First-principles data

crystal, symmetry, system, functional, result, experiment
BCo, "Pnma, No. 62", "biaxial ε∥ = -1.5%, (010) plane", r2SCAN+rVV10, mean atomic volume 7 Å^3/atom, unstrained BCo (Pnma): volume 7.86 Å³/atom (diffraction)
ScHfAu4, P4/mmm, -, HSE06, lowest q = 0 optical phonon frequency ν_opt (minus sign if imaginary) 65.07 1/cm, -
HfZrInAl, P4mm, -, HSE06, lowest q = 0 optical phonon frequency ν_opt (minus sign if imaginary) 92.03 1/cm, -
CuMgPtTi, "I-4m2, No. 119", keeping the MgTiIrPt lattice, PBEsol, e-ph resistivity at 300 K (I ∥ ab) 33.45 micro-ohm cm; phonon-limited electrical resistivity ρc at 300 K 47.69 micro-ohm cm; λep 0.392; electron mean free path at 300 K 3.815 nm, -
Cu2GaAlO4, P-3m1, -, PBEsol, effective mass of electrons 0.54 m₀, -
rhombohedral Bi, R-3m, +3% uniaxial strain along [1-100], HSE12s, density of states within about 0.2 eV of the Fermi energy 0.050 states/eV per atom; strain-induced change in total energy 5.065 meV per atom; axial stress under uniaxial loading (tensile positive) 1.533 GPa, -
CoFeP2Pd2, "P-4m2, No. 115", -, HSE06, density of states within about 0.4 eV of the Fermi energy 0.327 states/eV per atom, -
NTeZr2, "P63/mmc, No. 194", -, r²SCAN, theoretical density 7.587 g/cc; average nearest-neighbor distance ⟨dNN⟩ 2.487 Å; a-axis lattice constant 3.552 Å; cell length c 12.99 Å; mean bond length between the N site and its 6 nearest neighbours 2.325 Å, -
BeK2O2, "I4/mmm, No. 139", -, evGW@r2SCAN, calculated minimum direct band gap 6.212 eV, -
BS3Y, "C2/m, No. 12", "biaxial ε∥ = +2.25%, (001) plane", vdW-DF2, calculated minimum direct band gap 1.843 eV, -
cubic F6MgZr, -, -, PBEsol, lowest q = 0 optical phonon frequency ν_opt (minus sign if imaginary) 30.03 1/cm, -
Al2C4MoTi5, "P-3m1, No. 164", -, r²SCAN, theoretical density 4.799 g/cc; average nearest-neighbor distance ⟨dNN⟩ 2.226 Å; a-axis lattice constant 3.066 Å; cell length c 18.58 Å; mean bond length between the Mo site and its 6 nearest neighbours 2.201 Å, -